| compound | symmetry | system | expt. | functional | calculated electronic band gap [eV] |
|---|---|---|---|---|---|
| PbSeO3 | - | freestanding sheet | - | WC | 3.7 |
| Ba2CaHf3O9 | Amm2 | uniaxial strain ε = -2.4% along [100] | - | PBE | 3.7 |
| ordered LiBr0.5I0.5 | R3m | - | - | B3LYP | 5.5 |
| BaHfO2 | R3m | - | - | LDA | 0.0 |
| beta-Li3N | - | (10-10)-plane biaxial strain: +2.25%, cell clamped out of plane | unstrained Li3N (P6/mmm): band gap = 2.2 eV (300 K) | GW (G₀W₀@PBE) | 2.2 |
| YScGaN3 | P3m1 | uniaxial strain ε = +2% along [11-20] | - | revPBE | 0.8 |
| ordered W0.5Mo0.5S2 | P-6m2 | under biaxial strain of +1% in the (0001) plane | unstrained W0.5Mo0.5S2 (alloy, P63/mmc): band gap = 1.4 eV (photoluminescence at ambient conditions) | GW (G₀W₀@PBE) | 1.2 |
| Bi2Sb2Se3Te3 | R3m | under biaxial strain of -3% in the (0001) plane | - | PBE+D4 | 0.2 |
| GaSe | - | sheet | - | HSE06@PBE | 2.6 |
| CsKHfF6 | P3m1 | (0001)-plane biaxial strain: +2.4%, cell clamped out of plane | - | LDA | 6.8 |
| SnSSe | P-3m1 | under biaxial strain of +1% in the (0001) plane | SnSSe (alloy, P-3m1): band gap = 1.59 eV (nanostructure, diffuse reflectance) | GW (G₀W₀@PBE) | 1.3 |
| WMoP2As2 | Cm | uniaxial strain ε = -1% along [001] | - | PBEsol | 0.0 |
| Zn3InScO6 | R3m | uniaxial [11-20] strain of +3%, laterally clamped | - | PBEsol | 1.0 |
| ordered Al0.75In0.25P | P-43m | ordered P-42m structure | - | PBE | 1.8 |
| WGeO4 | Pnna | (010)-plane biaxial strain: +1%, cell clamped out of plane | - | HSE06@PBE | 2.5 |
| BiSbSTe2 | - | freestanding sheet, biaxial strain ε∥ = +4.5% | - | HSE06@PBE | 0.8 |